Calculated properties

We ran DFT-PBEsol on InZn2Rh3 (space group P4/mmm) and found that its calculated E_gap is 0.00 eV. We ran DFT (r2SCAN) on HfZr2C2N (space group P-3m1) and found that its V/N is 12.6 A^3/atom. When Ti4N (space group Pm-3m) is calculated with DFT (r2SCAN) (remark: without LO-TO splitting), the top zone-centre optical mode is 593 1/cm. When ZnBeTe2 (space group R3m) (+2.4% biaxial strain in (0001), no Poisson relaxation) is calculated with PBEsol+D3(BJ), the strain-induced change in total energy is 11.03 meV/atom and the avg. in-plane stress (+ = tension) is 3.111 GPa. We ran DFT (r2SCAN) on Bi2AuNi (space group P-3m1) (at the lattice parameters of NiAuSn2) (remark: doubtful) and found that its average band velocity magnitude at E_F is 7.984 10⁵ m/s. When Pb4Mg3S7 (space group R-3m) (+0.75% [0001] uniaxial strain) is calculated with DFT (r2SCAN), the lowest ω_opt(Γ) (< 0 if imaginary) is 30.19 1/cm. When La2ZnCu (space group Amm2) is calculated with SG4, the heat of formation is -0.15 eV atom⁻¹. When CuCo3Mo2 (space group P-6m2) is calculated with PBEsol+DMFT, the maximum dynamically screened moment of a d shell in the paramagnetic state is 0.454 Bohr magnetons, the instantaneous d-shell moment (maximum over sites) is 1.761 Bohr magnetons and the m*/m_band is 1.679. We ran MN15-L on Ba2HgO2Br2 (space group C2/m) (-1.2% uniaxial strain along [001]) and found that its calculated E_gap is 4.11 eV. We ran DFT-PBEsol on Al3CuNiPt (space group P3m1) (-2.4% [1-100] uniaxial strain) and found that its near-Fermi-level density of states (DOS, window half-width ≈ 0.2 eV) is 0.257 states/eV per atom, its polarization-averaged intraband plasma energy is 6.080 eV, its direction-averaged resistivity scaling figure of merit (ρ_0λ) is 11.53 10⁻¹⁶ Ω m² and its axial stress under uniaxial loading (tensile positive) is -4.168 GPa. When CoZn3 (space group I4/mmm) is calculated with DFT-PBEsol (remark: without LO-TO splitting), the top zone-centre optical mode is 230 1/cm. We ran vdW-DF2 on wurtzite cadmium(II) selenide (space group P63mc) (-1.5% biaxial strain in (11-20), no Poisson relaxation) and found that its strain-induced change in total energy is 4.525 meV/atom and its avg. in-plane stress (+ = tension) is -1.347 GPa. When GaAl2P3 (space group Imm2) (+3% biaxial strain in the (001) plane) is calculated with PET-MAD-S 1.6 (machine-learned potential), the V/N is 21.1 A^3/atom. We ran DFT-PBEsol on ordered Mg0.75Zn0.25Se (space group R-3m) (pressurized to 5 GPa) and found that its lowest ω_opt(Γ) (< 0 if imaginary) is 69.96 1/cm, its average κ_L at 300 K is 3.158 W/m-K, its κ_L perpendicular to c at 300 K is 3.063 W/m-K, its lattice thermal conductivity κ_L along c at 300 K is 3.346 W/m-K and its average lattice thermal conductivity of the isotopically pure crystal at 300 K is 3.216 W/m-K. We ran HSE06+D3(BJ) on ZrSnPt3Se10 (space group P3m1) (at 3 GPa) and found that its near-Fermi-level density of states (DOS, window half-width ≈ 0.4 eV) is 0.088 states/eV per atom. When CsAgCaH4 (space group I4mm) is calculated with DFT-PBEsol, the heat of formation is 0.03 eV atom⁻¹. When CuBa4 (space group Pm-3m) is calculated with DFT (r2SCAN), the lowest ω_opt(Γ) (< 0 if imaginary) is 38.17 1/cm. Experiment gives unstrained ZnS (sphalerite, F-43m) a band gap of 3.6 eV (at Γ). We ran mBJ on ZnS (zinc monosulfide) (space group P3m1) (-1.5% biaxial strain in (10-10), no Poisson relaxation) and found that its calculated E_gap is 3.81 eV. We ran DFT (r2SCAN) on MgBeZn4S6 (space group P3m1) and found that its calculated direct band gap is 3.036 eV. We ran OFR2 on InSnSb (space group P3m1) (-1.5% uniaxial strain along [0001]) and found that its near-Fermi-level density of states (DOS, window half-width ≈ 0.2 eV) is 0.399 states/eV per atom, its strain-induced change in total energy is 0.087 meV/atom and its axial stress under uniaxial loading (tensile positive) is -0.659 GPa. When Mo3SnS7Se (space group P3m1) is calculated with DFT (r2SCAN) (remark: doubtful: the gap is so narrow that the bands may be crossed or inverted), the calculated direct band gap is 0.931 eV. We ran DFT (r2SCAN) on Nb3Mn (space group Cmmm) and found that its near-Fermi-level density of states (DOS, window half-width ≈ 0.2 eV) is 0.948 states/eV per atom and its average band velocity magnitude at E_F is 4.140 10⁵ m/s. When CuMoZr2 (space group P4/mmm) is calculated with MS-PBEl, the calculated E_gap is 0.00 eV. When MoWHfTa (space group P4mm) is calculated with SCAN+rVV10, the V/N is 17.0 A^3/atom. When TaWMoSi6 (space group Fmm2) is calculated with DFT (r2SCAN), the V/N is 13.7 A^3/atom. When RbNaI2O6 (space group Pm) is calculated with DFT-PBEsol (remark: without LO-TO splitting), the top zone-centre optical mode is 768 1/cm. We ran hybrid DFT (HSE06) on Zn2La2Ba (space group Cmmm) and found that its Debye temperature from elastic constants is 146.0 K. When ZnTe (F-43m) is measured, the band gap is 2.39 eV (2 K). When ZnTe (zinc telluride) (space group F-43m) is calculated with PBEsol+D3, the calculated E_gap is 1.14 eV. When ZnGa2STeSe2 (space group P1) is calculated with PBEsol+D3(BJ), the heat of formation is -0.55 eV atom⁻¹. We ran hybrid DFT (HSE06) on InRhMn2 (space group F-43m) (remark: not the ground state) and found that its magnetic moment is 2.13 μB per atom. When Ag2SeI4 (space group I4/m) is calculated with MACE-MPA-0 (machine-learned potential) (remark: without LO-TO splitting), the top zone-centre optical mode is 132 1/cm. We ran hybrid DFT (HSE06) on Mg8SeSTe6 (space group Pm) (-1% uniaxial strain along [010]) and found that its calculated E_gap is 3.25 eV.